DFT results

1. Al$_3$AsNP (No. 156): TM enthalpy of formation -0.45 eV/atom
2. BiLi$_2$SbSe$_4$ (No. 10): DFT-r2SCAN (remark: without LO-TO splitting) highest optical phonon frequency at Γ 234 1/cm
3. CdCl$_2$H$_2$O$_2$Pb (No. 156): mBEEF V/N 17.5 Å³/atom
4. Ga$_4$P$_4$SZn (No. 160): MACE-MPA-0 (machine-learned potential) enthalpy of formation -0.50 eV/atom
5. GaVZr (No. 139): DFT-PBEsol V/N 16.7 Å³/atom
6. SiTaTi (No. 139): r2SCAN+rVV10 (remark: doubtful: it includes the strain energy of another functional's geometry) enthalpy of formation -0.61 eV/atom
7. AlGeNaO$_4$ (No. 82): DFT-r2SCAN mass density 3.175 g/cm^3, average distance from each atom to its closest neighbor 1.839 angstrom, cell length a 5.050 angstrom, c 7.652 angstrom, average of the 4 shortest interatomic distances from the Al site 1.748 angstrom
8. TaPtAl (F-43m): DFT-r2SCAN enthalpy of formation -0.79 eV/atom
9. La$_3$OZr (No. 221): DFT-r2SCAN V/N 26.4 Å³/atom
10. AlAsIn$_3$Sb$_3$ (No. 6): DFT-PBEsol lowest Γ-point phonon frequency excluding acoustic modes (imaginary reported as negative) 28.14 1/cm
11. Sn2SeTe (Pmmn): DFT-HSE06 enthalpy of formation -0.26 eV/atom
12. hexagonal indium mononitride, -4.5% biaxial strain in the (10-10) plane: DFT-PBEsol V/N 14.8 Å³/atom; vs experiment: unstrained InN (P63mc): volume 15.39 Å³/atom (diffraction)
13. silicon(IV) oxide (SiO$_2$) (No. 61): HSE12 computed minimum direct band gap 8.625 eV; vs experiment: SiO2 (P42/mnm): optical gap 8.75 eV (single crystal, 290 K, optical absorption threshold)
14. AlN$_2$Sc (No. 129): DFT-HSE06 cell length a 3.074 angstrom, c 8.425 angstrom, mass density 4.169 g/cm^3, average distance from each atom to its closest neighbor 2.004 angstrom, minimum first-shell coordination distance d$_{min}$ of Al 1.920 angstrom, longest center-to-vertex distance in the Al coordination polyhedron 2.174 angstrom
15. GeO$_4$Si (No. 65), -2% biaxial strain in the (001) plane: GAM V/N 8.6 Å³/atom
16. AlGa$_5$N$_2$P$_4$ (No. 156): DFT-PBEsol enthalpy of formation -0.28 eV/atom